First-principles data

At the HSE06 level, Ta2ZrN3 in P6_3/mmc, #194 shows an average DOS within approximately ±0.4 eV of the Fermi level of 0.282 states/eV per atom.

At the r²SCAN level, ordered In0.5Al0.25Ga0.25Se in I-42m, #121 shows an average DOS within approximately ±0.4 eV of the Fermi level of 0.115 states/eV per atom, a highest zone-center phonon frequency of the computed cell of 392.9 cm-1 and an InGaSe2–InAlSe2 mixing energy (I4/mcm endmembers as reference) of 1.152 meV atom⁻¹.

Measurements on unstrained MnB2 (P6/mmm) find an ordered moment of 2.6 μB (powder, for Mn, neutron diffraction). At the HSE06 level, AlB2-type MnB2 in P6/mmm (+0.75% uniaxial strain along [1-100]) shows an average DOS within approximately ±0.4 eV of the Fermi level of 0.087 states/eV per atom, a highest zone-center phonon frequency of the computed cell of 924.4 cm-1, a largest single-site spin moment (m_max) of 3.626 μB, an energy relative to the unstrained structure of 0.675 meV atom⁻¹ and a uniaxial stress σ (positive in tension) of 3.561 GPa.

At the r²SCAN+rVV10 level, ordered SbSi0.75Ge0.25S in I-42m, #121 shows an average DOS within approximately ±0.4 eV of the Fermi level of 0.426 states/eV per atom.

According to N12, Zr6C5 in C2/m, #12 has an average DOS within approximately ±0.4 eV of the Fermi level of 0.274 states/eV per atom.

At the BEEF-vdW level, ordered Hf0.75Zr1.25Al in Cm, #8 shows an average DOS within approximately ±0.4 eV of the Fermi level of 0.774 states/eV per atom and a Zr2Al–Hf2Al mixing energy (P-62m endmembers as reference) of 3.150 meV atom⁻¹.

According to r²SCAN, Ba2Au2Sn in C2/m, #12 has an average DOS within approximately ±0.4 eV of the Fermi level of 0.361 states/eV per atom.

At the vdW-DF3-opt2 level, TiTe2Se in P2_1/m, #11 shows an average DOS within approximately ±0.4 eV of the Fermi level of 0.307 states/eV per atom.

At the LDA level, RuCo2NiSi8 in P4/mmm, #123 (+2% equibiaxial strain in (001)) shows an average DOS within approximately ±0.4 eV of the Fermi level of 0.387 states/eV per atom.

According to N12, Nb8Ni3Ru in C2/m, #12 has an average DOS within approximately ±0.4 eV of the Fermi level of 0.999 states/eV per atom.

At the BEEF-vdW level, Hf2ZrMoSe8 in C2/m, #12 (remark: not the ground state) shows an average DOS within approximately ±0.4 eV of the Fermi level of 0.501 states/eV per atom and a largest single-site spin moment (m_max) of 0.000 μB.

According to r²SCAN+rVV10, Ti6Fe4ZnIn in I4/mmm, #139 has an average DOS within approximately ±0.4 eV of the Fermi level of 0.583 states/eV per atom and a Ti3Fe2Zn–Ti3Fe2In mixing energy (P4/mmm endmembers as reference) of 18.49 meV atom⁻¹.

At the HSE06 level, Sr2PdGa3 in P-6m2 shows an average DOS within approximately ±0.4 eV of the Fermi level of 0.526 states/eV per atom, a Voigt–Reuss–Hill shear modulus of 19.41 GPa, a Hill-averaged Young's modulus of 50.97 GPa, a C11 of 89.31 GPa, a C12 of 41.29 GPa and a C13 of 38.57 GPa.

According to PBEsol, CrWCl2F4 in C2/m has an average DOS within approximately ±0.4 eV of the Fermi level of 0.553 states/eV per atom, a spin polarization P close to the Fermi level of -50.56 % and a largest single-site spin moment (m_max) of 2.950 μB.

According to rVV10, ZrSnSe4 in P-1 has an average DOS within approximately ±0.4 eV of the Fermi level of 0.383 states/eV per atom.

According to LDA, Co4CdInGe4 in C2/m has an average DOS within approximately ±0.4 eV of the Fermi level of 0.704 states/eV per atom.